Calculated properties

According to GGA-PBE, hexagonal InBi in P6_3/mmc has a V/N of 31.9 Å³ per atom. When InBi (P4/nmm) is measured, the volume is 29.88 Å³/atom (diffraction).
According to GGA-PBE, tetragonal CuScS2 in I-42d has a V/N of 21.2 Å³ per atom. Experimentally, CuScS2 (P3m1) has a volume of 18.40 Å³/atom (diffraction).
At the HSE level, HfGeSn3S5Se5 in P3m1 shows a calculated Eg (direct) of 1.034 eV.
At the EAM (force field) level, orthorhombic Ti3Pt2CuAl6 in Imm2 shows a bulk modulus B0 of 120 GPa.
At the GGA-PBEsol level, orthorhombic Hf3TiVN5 in Imm2 (remark: doubtful: it includes the strain energy of another functional's geometry) shows a ΔHf of -1.96 eV/atom.
At the MACE-MPA-0 (machine-learned potential) level, monoclinic TiNiTe4 in P2/m shows a Hill shear modulus of 14.73 GPa and an E_Hill of 38.79 GPa.
According to rev-vdW-DF2, monoclinic In4ISe2S in Cm has an a-axis length of 11.47 Å, a unit-cell edge length b of 7.092 Å, a unit-cell edge length c of 8.157 Å, a ρ of 5.451 g/cc, a ⟨dNN⟩ of 2.822 Å and a conventional unit cell angle β of 134.5 degrees.
At the GGA-PBEsol level, orthorhombic BaPbZr2O6 in Pmm2 shows an electron effective mass of 0.68 m0.
According to MACE-MPA-0+D3(BJ) (machine-learned potential), monoclinic ordered LaTa0.5Nb0.5O4 in P2 has a ΔHf of -3.39 eV/atom.
At the vdW-DF-C09 level, rhombohedral LiSbBr4 in R-3m shows a ΔHf of -1.03 eV/atom.
At the PBE+D3(BJ) level, monoclinic Ta2MoReS8 in Cm (-1.2% biaxial strain in the (100) plane) (remark: doubtful) shows a density of electronic states g(E) within roughly 0.4 eV on either side of the Fermi level of 0.251 states/eV per atom.
According to r²SCAN, rhombohedral TiTa2NbN4 in R3m (at 8 GPa) has an a-axis length of 3.051 Å, a unit-cell edge length c of 30.20 Å, a ρ of 11.43 g/cc, a ⟨dNN⟩ of 2.147 Å, a d_min(Ta–first shell) of 2.154 Å and a largest Ta–ligand distance in the first coordination shell of 2.176 Å.
At the GGA-PBE level, tetragonal Al5Sb4Bi in I-4m2 shows a ΔHf of -0.12 eV/atom.
According to MACE-MPA-0 (machine-learned potential), hexagonal WN in P6_3mc (+1% biaxial strain in the (0001) plane) has a V/N of 12.0 Å³ per atom. Measurements on unstrained WN (P-6m2) find a volume of 10.23 Å³/atom (diffraction).
At the SCAN level, tetragonal LaTiAl2O6 in I-42m (remark: doubtful: it includes the strain energy of another functional's geometry) shows a ΔHf of -3.34 eV/atom.
At the HSE06@PBE level, a sheet of Sn2STe shows a calculated Eg (direct) of 0.892 eV.
According to GGA-PBEsol, tetragonal Fe4PtNi3 in P4/mmm has a density of electronic states g(E) within roughly 0.2 eV on either side of the Fermi level of 0.653 states/eV per atom, a spin polarisation near the Fermi level of -34.89 % and a maximum local spin moment of 2.625 μB.
According to GFN1-xTB (tight binding), trigonal ordered MoS0.5Se1.5 in P-3m1 (remark: doubtful: it relaxed to a cell whose proportions differ from the given one's by over 8%) has a V/N of 19.7 Å³ per atom.
According to PW91, Be5Zr in P6/mmm has a V/N of 10.4 Å³ per atom.
According to PBE+D3, NaCl-type LiBr has an ε(0) of 16.1. In experiments on LiBr (Fm-3m), the static permittivity is 13.25 (tabulated).
According to GGA-PBEsol, orthorhombic BiVO4 in Cmmm (remark: doubtful) has a density of electronic states g(E) within roughly 0.2 eV on either side of the Fermi level of 0.099 states/eV per atom.
According to GGA-PBE, orthorhombic TiV3O8 in Imm2 has a calculated energy band gap of 0.00 eV.
At the SevenNet-l3i5 (machine-learned potential) level, monoclinic ordered Mg0.5Zn0.5Al2O4 in Cm (+0.75% biaxial strain in the (001) plane) shows a V/N of 10.1 Å³ per atom.
According to GGA-PBE, cubic Ti3Sb (-0.8% uniaxial strain along [001]) has a ρ of 6.227 g/cc, a ⟨dNN⟩ of 2.674 Å, a d_min(Sb–first shell) of 2.902 Å, a largest Sb–ligand distance in the first coordination shell of 2.921 Å and a mean lateral strain ε_lat of 0.229 %.
At the TPSS level, orthorhombic ordered Ta0.25Nb0.75N in Pmm2 shows a density of electronic states g(E) within roughly 0.4 eV on either side of the Fermi level of 0.101 states/eV per atom.
According to GGA-PBE, NaAuCl2 in P4/mmm (remark: doubtful) has a density of electronic states g(E) within roughly 0.2 eV on either side of the Fermi level of 0.144 states/eV per atom.
At the GGA-PBEsol level, beta-brass (CuZn) (-2.4% biaxial strain in the (110) plane) shows a density of electronic states g(E) within roughly 0.2 eV on either side of the Fermi level of 0.240 states/eV per atom, an average Fermi velocity of 13.11 10⁵ m/s, a strain energy per atom of 12.02 meV atom⁻¹ and a mean in-plane normal stress in the tension-positive convention of -7.132 GPa.
At the GGA-PBEsol level, wadsleyite (Mg2SiO4) shows an electron effective mass of 0.39 m0.
At the PET-OMAD-S (machine-learned potential) level, hexagonal Ta2NbC3 in P-6m2 shows an elastic tensor component C44 of 85.34 GPa.
At the r²SCAN level, hexagonal ordered InGa0.5Al0.5S3 in P-6m2 (remark: doubtful: it includes the strain energy of another functional's geometry) shows a ΔHf of -0.80 eV/atom.
According to GW (G0W0@PBEsol), cubic MgF2 in Pa-3 (at 20 GPa) has a calculated Eg (direct) of 12.47 eV. As measured, MgF2 (P42/mnm) at ambient pressure has a band gap of 12.0 eV.
According to GGA-PBE, orthorhombic CdSn2O5 in Cmcm (-4.5% biaxial strain in the (001) plane) has a largest Cd–ligand distance in the first coordination shell of 2.546 Å and a (001) out-of-plane strain of 4.580 %.